Calculated properties

PBEsol predicts that tetragonal CaLuS$_{2}$ (P4/mmm) has an elastic Debye temperature θ$_{D}$ of 380.5 K. PBEsol predicts that trigonal Ca$_{2}$ScS$_{3}$ (P$\bar{3}$m1) (remark: without LO-TO splitting) has an ω$_{max}$(Γ) of 318 cm-1. PBEsol predicts that tetragonal TiRhNi$_{2}$ (I4/mmm) has a magnetic moment of 0.18 μB/atom. LDA gives tetragonal Hf$_{2}$WPd (P4/mmm) (uniaxially strained by +4.5% along [110], zero transverse strain) an electronic density of states near the Fermi level (within about 0.2 eV) of 0.750 states/eV per atom and a Fermi velocity averaged over the Fermi surface of 3.950 10⁵ m/s. DD-RSH-CAM predicts that orthorhombic Ba$_{2}$PbF$_{6}$ (Immm) (+0.8% (010) biaxial strain) has a calculated direct band gap of 9.327 eV. HSE06 gives monoclinic AlBN$_{2}$ (Pm) (-1.5% (100) biaxial strain) a calculated direct band gap of 4.364 eV. PBEsol predicts that tetragonal ordered Cs$_{0.5}$Li$_{0.5}$I (P4/nmm) (remark: without LO-TO splitting) has an ω$_{max}$(Γ) of 328 cm-1. r2SCAN+rVV10 gives trigonal HfSnPtS$_{6}$ (P3m1) an effective mass of electrons of 0.53 m_e. HSE06 predicts that monoclinic V$_{3}$Zn$_{6}$AlGa$_{2}$ (C2/m) has an electronic density of states near the Fermi level (within about 0.4 eV) of 0.237 states/eV per atom, a maximum phonon frequency at Γ (simulation cell) of 340.9 cm-1 and an E$_{mix}$ (ref. VZn$_{2}$Ga and VZn$_{2}$Al, both P4/mmm) of 1.070 meV per atom. MACE-MPA-0 (machine-learned potential) predicts that monoclinic Zr$_{2}$NiPb (P2$_{1}$/m) (remark: doubtful: it relaxed to a cell whose proportions differ from the given one's by over 8%) has an atomic volume of 20.7 Å³ per atom. r2SCAN+D3(BJ) gives cubic CaAl$_{2}$O$_{4}$ (monocalcium aluminate) (Fd$\bar{3}$m) a harmonic average of the effective mass of holes over crystal directions of 2.749 m_e. PBEsol+DMFT predicts that HfTi2InB (P4/mmm) has a highest long-lived on-site d-electron moment in the paramagnetic (PM) phase of 0.201 Bohr magnetons, a maximum short-time (τ = 0) d-shell moment of 1.604 Bohr magnetons and a mass enhancement m*/m of 1.193. r2SCAN gives orthorhombic ordered GaP$_{0.5}$As$_{0.5}$ (Pmc2$_{1}$) a maximum phonon frequency at Γ (simulation cell) of 366.0 cm-1. RPA@r2SCAN gives BaZnAsH (P3m1) a formation energy per atom of -0.85 eV/atom. HSE06 gives wurtzite zinc telluride (P6$_{3}$mc) (+3% biaxial (11$\bar{2}$0) strain at constant perpendicular cell length) a calculated direct band gap of 1.769 eV, an E$_{strain}$ of 17.16 meV per atom and a mean in-plane stress (negative in compression) of 2.968 GPa. As measured, ZnTe (P63mc) has a band gap of 2.3 eV (nanostructure, micro-photoluminescence of single nanowires at room temperature). HSE06 predicts that SmTlSe2 (R-3m) has an electronic density of states near the Fermi level (within about 0.2 eV) of 0.853 states/eV per atom, a spin polarization near E$_{F}$ of 71.33 % and a max. atomic spin moment m$_{s}$ of 5.493 Bohr magnetons.